Computed values

We ran GGA-PBEsol on Ti3C2N [P-3m1] and found that its DOS near EF (about ±0.2 eV) is 0.234 states/eV per atom.
We ran GGA-PBEsol on Ti4AlC2Se [P-6m2] and found that its DOS near EF (about ±0.2 eV) is 0.257 states/eV per atom, its Hill shear modulus is 125.1 GPa, its Hill Young's modulus EH is 296.1 GPa, its elastic stiffness coefficient c11 is 324.7 GPa, its elastic stiffness coefficient c12 is 70.33 GPa and its elastic stiffness coefficient c13 is 79.87 GPa.
We ran GGA-PBEsol on HfNb2Mo [P4/mmm] (under +1.5% shear between [001] and [100]) and found that its DOS near EF (about ±0.2 eV) is 1.198 states/eV per atom, its avg. Fermi velocity vF is 4.267 10⁵ m/s, its strain energy Es is 0.501 meV per atom and its τ is 0.555 GPa.
We ran MS-PBEl on L12 Mn3Ge and found that its DOS near EF (about ±0.2 eV) is 0.883 states/eV per atom, its avg. Fermi velocity vF is 1.488 10⁵ m/s, its electron spin polarization in an energy window around EF is -73.81 % and its highest spin magnetic moment among all atomic sites is 2.303 Bohr magnetons. In experiments on it, the ordered moment is 0.87 μB (powder, for Mn, saturation magnetisation per Mn).
When Ir2Ag [I4/mmm] is calculated with r2SCAN+SOC, the DOS near EF (about ±0.2 eV) is 0.828 states/eV per atom and the avg. Fermi velocity vF is 3.422 10⁵ m/s.
We ran HSEsol on Ni2Si3 [P63/mmc] and found that its DOS near EF (about ±0.2 eV) is 0.212 states/eV per atom.
We ran WC on Ti3Sn [Pm-3m] (+0.5% [111] uniaxial strain) and found that its DOS near EF (about ±0.2 eV) is 1.502 states/eV per atom.
When manganese aluminum boride MAB phase [Cmmm] (+1% [100] uniaxial strain) is calculated with r²SCAN, the DOS near EF (about ±0.2 eV) is 0.319 states/eV per atom, the electron spin polarization in an energy window around EF is 60.06 %, the highest spin magnetic moment among all atomic sites is 0.530 Bohr magnetons, the strain energy Es is 0.935 meV per atom and the uniaxial normal stress (compression negative) is 3.557 GPa. Experimentally, unstrained Mn2AlB2 (Cmmm) has an ordered moment of 0.71 μB (for Mn, 1.6 K, neutron powder diffraction).
When SrMgAgSn2 [I-4m2] (+1.5% [001] uniaxial strain) is calculated with r2SCAN+D3(BJ)+SOC, the DOS near EF (about ±0.2 eV) is 0.208 states/eV per atom, the strain energy Es is 1.573 meV per atom and the uniaxial normal stress (compression negative) is 1.305 GPa.
We ran HSE on TiIrRhIn [I-4m2] (-1% biaxial strain in the (001) plane) and found that its DOS near EF (about ±0.2 eV) is 0.232 states/eV per atom, its avg. Fermi velocity vF is 8.113 10⁵ m/s, its strain energy Es is 3.030 meV per atom and its average in-plane stress (tensile positive) is -3.146 GPa.
When HfCr5Ga2 [P-4m2] is calculated with vdW-DF-cx, the DOS near EF (about ±0.2 eV) is 0.870 states/eV per atom.
We ran r²SCAN on TiV2Ru [F-43m] and found that its DOS near EF (about ±0.2 eV) is 1.143 states/eV per atom and its avg. Fermi velocity vF is 3.767 10⁵ m/s.
When ScTaMo4 [F-43m] is calculated with GGA-PBEsol, the DOS near EF (about ±0.2 eV) is 0.500 states/eV per atom, the Hill shear modulus is 69.32 GPa, the Hill Young's modulus EH is 187.4 GPa, the elastic stiffness coefficient c11 is 288.3 GPa, the elastic stiffness coefficient c12 is 172.8 GPa and the elastic stiffness coefficient c44 is 78.31 GPa.
When RhPt2Zn [Cmmm] is calculated with HSEsol, the DOS near EF (about ±0.2 eV) is 0.553 states/eV per atom, the avg. Fermi velocity vF is 6.544 10⁵ m/s, the Hill shear modulus is 115.5 GPa, the Hill Young's modulus EH is 302.0 GPa, the VRH Poisson's ratio is 0.307 and the polycrystalline longitudinal sound velocity is 4.992 km s⁻¹.
We ran LAK on Ti3Zn2Ge [P4/mmm] and found that its DOS near EF (about ±0.2 eV) is 0.579 states/eV per atom, its electron spin polarization in an energy window around EF is -14.21 % and its highest spin magnetic moment among all atomic sites is 0.852 Bohr magnetons.
When Zr2TaRh [P4/mmm] (at the lattice parameters of Ti2TaRh) is calculated with HSE, the DOS near EF (about ±0.2 eV) is 0.611 states/eV per atom and the avg. Fermi velocity vF is 5.246 10⁵ m/s.